Calculated properties

AM05 run on HgIn2S4 [I-4] finished: calculated lowest direct band-gap energy E_dir = 1.182 eV; vs measured: HgIn2S4 (Fd-3m): smallest direct gap = 1.75 eV (optical reflection)